Calculated properties

At the GGA-PBEsol level, Ca3Cu3As2Sb in P-62m shows an elastic stiffness c44 of 56.88 GPa, a Poisson's ratio from the Hill-averaged bulk and shear moduli of 0.237, a longitudinal wave velocity of the polycrystalline aggregate of 4.888 km s⁻¹, an isotropic aggregate VS of 2.871 km s⁻¹ and a Debye temperature from elastic constants of 354.0 K.
At the r²SCAN level, CoNi2Si3Ta3 in P3m1 shows a formation energy per atom of -0.10 eV atom⁻¹.
When unstrained C14H12O8S4 (P-1) is measured, the volume is 11.43 Å³/atom (100 K, diffraction). According to PET-OMat-S+D3(BJ) (machine-learned potential), C14H12O8S4 in P-1 ((001) in-plane biaxial strain of +1%) has a volume per atom of 11.4 Å3/atom.
According to PET-OMat-S (machine-learned potential), Au2AgSb in P4/mmm has a volume per atom of 19.8 Å3/atom.
According to rVV10, S2Se2SnW in C2/m has a volume per atom of 24.0 Å3/atom.
At the r²SCAN level, BaNaSbZn in F-43m (at the lattice parameters of NaBaHgSb) shows a conduction-band effective mass of 0.22 mₑ.
According to GGA-PBEsol, AuCuK2Se2 in C2/m has a Voigt–Reuss–Hill shear modulus of 6.45 GPa, an E_VRH of 17.32 GPa, a Poisson's ratio from the Hill-averaged bulk and shear moduli of 0.343, a longitudinal wave velocity of the polycrystalline aggregate of 2.441 km s⁻¹ and an isotropic aggregate VS of 1.194 km s⁻¹.
According to HSE06+D3(BJ), S2Sb6Se2Te5 in C2/m has a computed energy band gap of 0.54 eV.
According to GFN1-xTB (tight binding), B20 cobalt monosilicide in P213 (ε_[111] = -1%, uniaxial) has an E(ε) − E(0) of 0.665 meV/atom and a uniaxial stress (+ tensile, − compressive) of -1.853 GPa.
At the LAK level, S6Se4Sn4Ta in P3m1 shows a N(E) within ~0.4 eV of EF of 0.165 states/eV per atom.
According to r2SCAN+D3(BJ), Pt4Se8Te2V in P3m1 has a formation energy per atom of -0.46 eV atom⁻¹.
According to GAM, Ba6P5Sb in P31m has a hole effective mass mh* harmonically averaged over directions of 0.709 mₑ.